evGW0@r2SCAN predicts that Na2H4GaO4Cl (space group P4/nmm) has a calculated smallest direct gap of 7.771 eV.
MS1 predicts that bismuth telluride (BiTe) (space group No. 194) has a volume of 32.3 Å³/atom. Experiment gives BiTe (P-3m1) a volume of 33.94 Å³/atom (diffraction).
HSE06 gives TiGeO₄ (space group No. 82) a mean electron effective mass of 2.29 m_e.
PBEsol predicts that chalcopyrite AlCuSe₂ (+3% isotropic strain within the (100) plane) has a mean electron effective mass of 0.10 m_e.
HSE06 gives AlCuSSe (space group No. 24) (+3% isotropic strain within the (010) plane) a lattice constant a of 5.265 Å, a lattice constant b of 5.663 Å, a lattice constant c of 11.08 Å, a density of 4.053 g/cm³, a mean distance to the nearest neighbour of 2.335 Å and a shortest distance from Cu to its first shell of neighbours of 2.358 Å.
r2SCAN+D3(BJ) predicts that CH3F2NOS (space group P-1) (at 1 GPa) has a lowest optical phonon at the zone centre (negative if imaginary) of 40.98 cm⁻¹.
PBEsol predicts that ZnGeTe₂ (space group No. 123) has a volume of 24.0 Å³/atom.
PBEsol predicts that cadmium hafnium zirconium nitride (Cd₂HfZrN₄) (space group No. 10) has a lowest optical phonon at the zone centre (negative if imaginary) of 65.08 cm⁻¹, a mean electronic relative permittivity of 9.894 and a long-wavelength refractive index (mean over directions) of 3.145.
LDA predicts that RbIBr₂ (space group No. 166) (-1.2% uniaxial deformation along [0001]) has a volume of 48.9 Å³/atom.
PBEsol predicts that the Fe-Co-Ni compound Fe₃Co₄Ni₃ (space group No. 156) (remark: doubtful) has a formation energy of 0.01 eV/atom.
PBEsol predicts that LaAgGe₂Al (space group No. 119) has a density of states within about 0.2 eV of the Fermi level of 0.351 states/eV per atom, a shear modulus (Hill average) of 29.05 GPa, a Young's modulus (Hill average) of 78.24 GPa, an elastic constant C11 of 141.7 GPa, an elastic constant C12 of 52.16 GPa and an elastic constant C13 of 63.55 GPa.
MS0 gives the Mg-Ag-Al compound Mg₅Ag₆Al (space group No. 71) (constrained to the Mg₅Ag₆In lattice) a density of states within about 0.4 eV of the Fermi level of 0.265 states/eV per atom.
PBEsol predicts that the W-Mo-Ru-Ag compound WMoRu₅Ag (space group No. 38) (+2.4% (001) biaxial strain, out-of-plane dimension fixed) (remark: doubtful: the average over energy may be far from the value at the Fermi level itself, and can even change the other way) has a density of states within about 0.2 eV of the Fermi level of 0.841 states/eV per atom.
LDA gives Au2HgSiSeTe3 (space group P1) a calculated smallest direct gap of 0.265 eV.
LDA gives Ba2BiH (space group P4/nmm) a calculated smallest direct gap of 0.483 eV.
PBEsol+SOC gives the Yb-Mn-Sn compound YbMn₂Sn₂ (space group No. 139) (constrained to the YbMn₂Ge₂ lattice) (remark: 4f moments left out) a net magnetic moment of 0.75 μB/atom.